{"compound": "Hf₂TiO₆", "space_group": "P3̄m1, no. 164", "method": "r2SCAN", "theoretical minimum direct band gap [eV]": 2.348}
{"compound": "PHF₂", "space_group": "P2₁2₁2₁, no. 19", "method": "HSE06@PBE", "theoretical minimum direct band gap [eV]": 4.272}
{"compound": "TaNbO₅", "space_group": "P2₁/m, no. 11", "method": "HSE03", "theoretical minimum direct band gap [eV]": 3.909}
{"compound": "B₂NP", "space_group": "P3m1, no. 156", "system": "-1% (112̄0) biaxial strain", "method": "HSE06@PBE", "theoretical minimum direct band gap [eV]": 1.775}
{"compound": "silicon(IV) oxide (SiO₂)", "space_group": "P6₂22, no. 180", "system": "[0001] axis strained uniaxially by +2%", "method": "HSE06@PBE", "theoretical minimum direct band gap [eV]": 7.624, "measured": "unstrained SiO2 (P42/mnm): optical gap = 8.75 eV (single crystal, 290 K, optical absorption threshold)"}
{"compound": "3R-MoS2", "space_group": "R3m", "system": "+2.25% biaxial strain in the (0001) plane", "method": "HSE06@PBE", "theoretical minimum direct band gap [eV]": 1.982}
{"compound": "cubic sodium tetraselenoantimonate", "system": "-2.4% (001) biaxial strain", "method": "HSE06", "theoretical minimum direct band gap [eV]": 1.748}
{"compound": "B₂Al₂P₃As", "space_group": "Amm2, no. 38", "method": "HSE06@PBE", "theoretical minimum direct band gap [eV]": 1.302}
{"compound": "InB₂N₃", "space_group": "P3m1, no. 156", "method": "HSEsol", "theoretical minimum direct band gap [eV]": 0.631}
{"compound": "Sc₂Ge₂Se₂S₃", "space_group": "P3m1, no. 156", "system": "-1% (0001) biaxial strain", "method": "PBEsol0", "theoretical minimum direct band gap [eV]": 1.997}
{"compound": "W₂Mo₂Se₇Te", "space_group": "Pm, no. 6", "system": "-0.75% (100) biaxial strain", "method": "LDA", "theoretical minimum direct band gap [eV]": 1.242}
{"compound": "ordered W₀.₅Mo₀.₅Se₂", "space_group": "P6̄m2, no. 187", "system": "-0.8% (0001) biaxial strain", "method": "PBEsol", "theoretical minimum direct band gap [eV]": 1.353, "measured": "unstrained W0.5Mo0.5Se2 (alloy, P63/mmc): smallest direct gap = 1.6 eV (80 K, reflectance)"}
{"compound": "ordered Cd₀.₅Zn₀.₅O", "space_group": "P3m1, no. 156", "method": "HSE06", "theoretical minimum direct band gap [eV]": 1.503}
{"compound": "delta-GaSe", "space_group": "P63mc", "system": "+2.4% biaxial strain in the (0001) plane, other dimensions held", "method": "PBE+D3(BJ)", "theoretical minimum direct band gap [eV]": 0.393, "measured": "GaSe (P63mc): band gap = 3.5 eV (film, 1 layer, 77 K, scanning tunnelling spectroscopy)"}
{"compound": "GaLuO₃", "space_group": "R3, no. 146", "method": "LDA", "theoretical minimum direct band gap [eV]": 3.349}
{"compound": "Al₃Se₂S", "system": "nanosheet", "method": "r2SCAN", "theoretical minimum direct band gap [eV]": 2.344}
{"compound": "ordered Zn₀.₅Cd₀.₅Se", "space_group": "P3m1, no. 156", "system": "+3.6% (0001) biaxial strain, out-of-plane dimension fixed", "method": "HSE06", "theoretical minimum direct band gap [eV]": 1.550, "measured": "unstrained Zn0.5Cd0.5Se (alloy, F-43m): band gap = 2.1 eV (experimental value quoted from Adachi's 2009 compilation)"}
{"compound": "LiPb₂O₆I", "space_group": "Fm3̄m, no. 225", "system": "-1.5% (111) biaxial strain", "method": "HSE06@PBE", "theoretical minimum direct band gap [eV]": 4.037}
{"compound": "Sr₂InPO₆", "space_group": "Fm3̄m, no. 225", "method": "PBE0", "theoretical minimum direct band gap [eV]": 3.991}
{"compound": "AgAuSe", "space_group": "Fddd", "system": "on the lattice of AgAuTe", "method": "PBE+D3(BJ)", "remark": "doubtful: the gap is so narrow that the bands may be crossed or inverted", "theoretical minimum direct band gap [eV]": 0.961}
{"compound": "orthorhombic indium(II) sulfide", "method": "GW (G0W0 from PBEsol)", "theoretical minimum direct band gap [eV]": 2.182, "measured": "smallest direct gap = 2.58 eV (orthorhombic, single crystal, 10 K, optical absorption)"}
{"compound": "SnMgSTe", "space_group": "R3m", "method": "GW (G0W0 from PBE)", "theoretical minimum direct band gap [eV]": 1.208}
{"compound": "FeSeS", "space_group": "Pmn2₁, no. 31", "system": "-1.2% (100) biaxial strain", "method": "HSE06", "theoretical minimum direct band gap [eV]": 2.291}
{"compound": "ordered Ga₀.₅Al₁.₅O₃", "space_group": "R3, no. 146", "method": "HSE06", "theoretical minimum direct band gap [eV]": 6.787, "measured": "Ga0.5Al1.5O3 (alloy, R-3c): band gap = 7.88 eV (film, XPS energy-loss onset)"}